Computed values

We ran DD-RSH-CAM on a substitutional Te impurity at the S site (Te_{S}) in AgAuS (space group P2_1/m) (site fraction 1/12) and found that its calculated largest energy gap near the Fermi level is 1.401 eV and its calculated electronic gap between occupied and empty levels is 1.401 eV.

When a substitutional Ta impurity at the Nb site (Ta_{Nb}) in La2NbO5 (space group I4/m) (site fraction 1/4) is calculated with AM05, the calculated largest energy gap near the Fermi level is 1.679 eV and the calculated electronic gap between occupied and empty levels is 1.679 eV.

When R-phase BFO is calculated with HSE, the calculated largest energy gap near the Fermi level is 3.455 eV, the calculated electronic gap between occupied and empty levels is 3.455 eV and the maximum local spin moment is 4.065 μ_B. In experiments on it, the ordered moment is 3.8 μB (for Fe, approximate).

We ran HSE on the neutral Mn self-interstitial (Mn_{i}) in BaMnS2O8 (space group R-3) (36-atom supercell) and found that its calculated largest energy gap near the Fermi level is 3.635 eV and its maximum local spin moment is 4.481 μ_B.

We ran HSE06+D3(BJ) on a substitutional Se impurity at the I site (Se_{I}) (next to 1 Li and 2 Sc) in LiScI4 (space group C2/m) (site fraction 1/24) and found that its calculated largest energy gap near the Fermi level is 2.390 eV.

We ran HSE on a neutral S vacancy in ThS2 (space group Fm-3m) (48-atom cell) and found that its calculated largest energy gap near the Fermi level is 2.642 eV and its calculated electronic gap between occupied and empty levels is 0.560 eV.

We ran HSE on a neutral In vacancy (V_{In}) (site 1 of 2) in RbScIn2Cl6 (space group R3) (30-atom supercell) and found that its calculated largest energy gap near the Fermi level is 2.176 eV, its calculated electronic gap between occupied and empty levels is 1.213 eV, its net spin magnetization integrated over the cell is 1 μ_B and its maximum local spin moment is 0.389 μ_B.

When a substitutional Be impurity at the C site (Be_{C}) in magnesium acetylide (space group P4_2/mnm) (site fraction 1/32) is calculated with evGW0@r²SCAN, the calculated largest energy gap near the Fermi level is 3.324 eV and the calculated electronic gap between occupied and empty levels is 3.324 eV.

We ran r²SCAN on SnGe3O8 (space group C2/m) and found that its calculated largest energy gap near the Fermi level is 2.125 eV and its calculated electronic gap between occupied and empty levels is 2.125 eV.

We ran DD-RSH-CAM on a substitutional Ta impurity at the Hf site (Ta_{Hf}) in Ba2HfSe4 (space group P2_1/m) (site fraction 1/4) and found that its calculated largest energy gap near the Fermi level is 1.876 eV, its calculated electronic gap between occupied and empty levels is 1.787 eV, its net spin magnetization integrated over the cell is 1 μ_B and its maximum local spin moment is 0.642 μ_B.

We ran HSE on a neutral Y vacancy (V_{Y}) (site 4 of 4) in Y4Sc3InN8 (space group R3m) (48-atom supercell) (remark: doubtful: the moment doesn't fit the electron count, so bands are partly filled on this k-mesh) and found that its calculated largest energy gap near the Fermi level is 1.252 eV, its calculated electronic gap between occupied and empty levels is 0.000 eV, its net spin magnetization integrated over the cell is 1.889 μ_B and its maximum local spin moment is 0.340 μ_B.

When α-sodium bichromate is calculated with GGA-PBEsol, the calculated largest energy gap near the Fermi level is 2.508 eV and the calculated electronic gap between occupied and empty levels is 2.508 eV.

We ran HSE on cubic RbNiF3 (space group Pm-3m) and found that its calculated largest energy gap near the Fermi level is 6.139 eV, its calculated electronic gap between occupied and empty levels is 6.139 eV and its maximum local spin moment is 1.794 μ_B.

When a neutral Sr vacancy (V_{Sr}) (site 2 of 2) in Sr3HfFe2O9 (space group P-3m1) (45-atom supercell) is calculated with HSE, the calculated largest energy gap near the Fermi level is 0.234 eV, the calculated electronic gap between occupied and empty levels is 0.234 eV, the net spin magnetization integrated over the cell is 22 μ_B and the maximum local spin moment is 3.923 μ_B.

We ran r²SCAN0 on K3AuSe2 (space group R-3c) and found that its calculated largest energy gap near the Fermi level is 3.956 eV and its calculated electronic gap between occupied and empty levels is 3.956 eV.

When the neutral Se self-interstitial (Se_{i}) in CaMg5Se6 (space group C2/m) (36-atom supercell) is calculated with DFT-LDA, the calculated largest energy gap near the Fermi level is 1.952 eV and the calculated electronic gap between occupied and empty levels is 1.952 eV.

When a neutral O vacancy (site 1 of 2) in NaCoNi2O6 (space group C2/m) (30-atom cell) is calculated with HSE, the calculated largest energy gap near the Fermi level is 1.307 eV and the calculated electronic gap between occupied and empty levels is 1.307 eV.

We ran GGA-PBEsol on InGa3P2As2 (space group Pmm2) and found that its calculated largest energy gap near the Fermi level is 0.575 eV and its calculated electronic gap between occupied and empty levels is 0.575 eV.

We ran PBE0 on MnO (space group R-3m) (under -3.6% of biaxial strain in the (0001) plane) and found that its calculated largest energy gap near the Fermi level is 4.047 eV, its calculated electronic gap between occupied and empty levels is 4.047 eV and its maximum local spin moment is 4.488 μ_B. In experiments on unstrained MnO (Fm-3m), the band gap is 3.6 eV. In experiments on unstrained MnO (NaCl type, rhombohedrally distorted, R-3m), the ordered moment is 4.7 μB (for Mn).

We ran r²SCAN on a substitutional In impurity at the vanadium site (In_{V}) in lanthanum vanadate (space group P2_1/c) (site fraction 1/4) (remark: doubtful) and found that its calculated largest energy gap near the Fermi level is 2.069 eV. In experiments on undoped LaVO4 (monoclinic monazite, P21/c), the band gap is 3.5 eV (powder).

When NaSr2TlCl6 (space group R3) is calculated with DD-r²SCANH, the calculated largest energy gap near the Fermi level is 7.221 eV and the calculated electronic gap between occupied and empty levels is 7.221 eV.

We ran r²SCAN on a freestanding sheet of Li2TeI6 and found that its calculated largest energy gap near the Fermi level is 2.397 eV and its calculated electronic gap between occupied and empty levels is 2.397 eV.

When a substitutional Zr impurity at the Cu site (Zr_{Cu}) in ilmenite-type CuVO3 (space group R-3) (site fraction 1/8) is calculated with GGA-PBEsol, the calculated largest energy gap near the Fermi level is 0.275 eV and the calculated electronic gap between occupied and empty levels is 0.024 eV.

When a neutral Si vacancy (V_{Si}) in HfGeSi2O8 (space group Immm) (48-atom supercell) is calculated with DD-RSH-CAM (remark: doubtful), the calculated largest energy gap near the Fermi level is 1.897 eV and the net spin magnetization integrated over the cell is 4 μ_B.

We ran HSE on Ag2In2GeSe6 (space group Cc) and found that its calculated largest energy gap near the Fermi level is 1.449 eV and its calculated electronic gap between occupied and empty levels is 1.449 eV. In the lab, it shows an optical gap of 1.59 eV (single crystal, 200 K).

We ran HSE on Rh substituting for Cd in ilmenite CdSnO3 (space group R-3) (1 in 8) (remark: doubtful) and found that its calculated largest energy gap near the Fermi level is 1.807 eV. Measurements on undoped CdSnO3 (ilmenite, R-3) find a band gap of 3.07 eV.

We ran AM05 on tetragonal WO3 (space group P4/ncc) and found that its calculated largest energy gap near the Fermi level is 1.126 eV and its calculated electronic gap between occupied and empty levels is 1.126 eV. Measurements on WO3 (P21/c) find a band gap of 2.75 eV.

We ran HSE on a substitutional Hf impurity at the K site (Hf_{K}) in potassium niobium oxide (space group Pm) (site fraction 1/6) and found that its calculated largest energy gap near the Fermi level is 3.357 eV and its calculated electronic gap between occupied and empty levels is 0.000 eV.

When a neutral Ca vacancy (V_{Ca}) in CaOBr (space group C2/m) (24-atom supercell) is calculated with M06-SX, the calculated largest energy gap near the Fermi level is 3.521 eV, the calculated electronic gap between occupied and empty levels is 0.337 eV, the net spin magnetization integrated over the cell is 2 μ_B and the maximum local spin moment is 0.362 μ_B.

When N substituting for O (site 1 of 6) in Zr3HfO8 (space group Pmm2) (6.25% N) is calculated with DFT-LDA (remark: doubtful), the calculated largest energy gap near the Fermi level is 1.921 eV.

We ran DD-r²SCANH on germanium(IV) nitride (space group I4_1/amd) and found that its calculated largest energy gap near the Fermi level is 3.699 eV and its calculated electronic gap between occupied and empty levels is 3.699 eV.

When vanadyl molybdate (space group P4/n) is calculated with DFT-LDA (remark: doubtful: the moment doesn't fit the electron count, so bands are partly filled on this k-mesh), the calculated largest energy gap near the Fermi level is 1.765 eV and the calculated electronic gap between occupied and empty levels is 0.000 eV. Experimentally, VMoO5 (P4/n) has an optical gap of 0.9 eV (direct allowed plot, lower of two edges, photoacoustic spectroscopy).